{"formula": "cubic Cd3SnO", "sg": "Pm-3m, cubic", "xc": "SevenNet-0 (machine-learned potential)", "cell volume per atom [Å³/atom]": 21}
{"formula": "monoclinic Cd5ZnS2Te4", "sg": "Cm, monoclinic", "case": "+1.5% (001) biaxial strain", "xc": "HSE06", "theoretical VBM–CBM gap [eV]": 1.3}
{"formula": "hexagonal FeS", "sg": "P-6m2, hexagonal", "xc": "MS-PBEl", "remark": "not the ground state", "net spin moment [μB per atom]": 1.9}
{"formula": "CaAgZnSi2", "sg": "I-4m2", "xc": "r2SCAN", "C33 [GPa]": 171.1, "C44 [GPa]": 56.83, "Poisson's ratio νH in the Hill approximation": 0.247, "longitudinal acoustic velocity (polycrystalline average) [km/s]": 5.516, "speed of sound (shear waves, polycrystal) [km/s]": 3.196, "ΘD (elastic) [K]": 400.0}
{"formula": "orthorhombic Au2GeSe3", "sg": "Cmc2_1, orthorhombic", "case": "-1.5% (100) biaxial strain", "xc": "mBJ", "theoretical VBM–CBM gap [eV]": 1.2}
{"formula": "cubic HfFe4Zr", "sg": "F-43m, cubic", "case": "+2% [001] uniaxial strain", "xc": "PBEsol", "theoretical density [g/cc]": 9.937, "nearest-neighbor distance averaged over all atoms [angstrom]": 2.559, "distance from hafnium to the closest atom in its first coordination shell [angstrom]": 2.845, "distance from Hf to its farthest first-shell neighbor [angstrom]": 2.992, "mean strain normal to the load axis [%]": -0.676}
{"formula": "CoTiF6", "sg": "Fm-3m", "xc": "PBEsol", "net spin moment [μB per atom]": 0.4}
{"formula": "rhombohedral BaGeO3", "sg": "R-3m, rhombohedral", "case": "lattice parameters set to BaSiO3 values", "xc": "rigid-ion Morse (force field)", "C44 [GPa]": 67.18, "Poisson's ratio νH in the Hill approximation": 0.300, "longitudinal acoustic velocity (polycrystalline average) [km/s]": 6.465, "speed of sound (shear waves, polycrystal) [km/s]": 3.454, "ΘD (elastic) [K]": 497.4}
{"formula": "VAu2", "sg": "Immm", "xc": "PBEsol", "remark": "not the ground state", "theoretical density [g/cc]": 15.50, "nearest-neighbor distance averaged over all atoms [angstrom]": 2.747, "lattice parameter a [angstrom]": 3.215, "b lattice parameter [angstrom]": 3.522, "c lattice constant [angstrom]": 8.420, "mean distance d_avg of the 12 nearest atoms from the V site [angstrom]": 2.843}
{"formula": "alpha-SrSiO3", "case": "-1.5% (010) biaxial strain", "xc": "HSE06", "theoretical minimum direct band gap [eV]": 6.540}
{"formula": "LaSeF", "sg": "P63/mmc", "case": "-1% biaxial strain in the (0001) plane", "experiment": "unstrained LaSeF (P63/mmc): a = 4.217, c = 8.188 Å", "xc": "PBEsol", "lattice parameter a [angstrom]": 4.134, "c lattice constant [angstrom]": 8.187, "theoretical density [g/cc]": 6.491, "nearest-neighbor distance averaged over all atoms [angstrom]": 2.639, "distance from lanthanum to the closest atom in its first coordination shell [angstrom]": 2.387, "distance from La to its farthest first-shell neighbor [angstrom]": 2.387}
{"formula": "rhombohedral KCN", "sg": "R3m, rhombohedral", "xc": "r2SCAN", "cell volume per atom [Å³/atom]": 19}